Calculated properties

With GGA-PBEsol, we obtain for VFeN2 [P-4m2, #115] an atomic volume of 10 Å3/atom. With GGA-PBEsol, we obtain for RuNiSi2 [P4/mmm] an atomic volume of 12 Å3/atom. With GGA-PBE, we obtain for Al2B3N5 [Cm] (-1.5% biaxial strain in the (001) plane) an atomic volume of 9 Å3/atom. Calculations on Co5Ag6Al [P3m1, #156] with PET-OMat-S (machine-learned potential) yield an atomic volume of 15 Å3/atom. With PET-OMat-S (machine-learned potential), we obtain for GeSi2N4 [Cc, #9] (-1.5% biaxial strain parallel to (001)) an atomic volume of 10 Å3/atom. Calculations on Sr2ZrSnO6 [P4/mmm, #123] (pressure: 6 GPa) with PET-OMat-S (machine-learned potential) yield an atomic volume of 14 Å3/atom. Calculations on PtSn4 [Ccce] with GGA-PBE yield an atomic volume of 25 Å3/atom. Experimentally, PtSn4 (Ccce) has a volume of 23.39 Å³/atom (diffraction). Calculations on HfNbO4 [P-4m2] (+2% uniaxial strain along [001]) with PET-OMat-S (machine-learned potential) yield an atomic volume of 11 Å3/atom.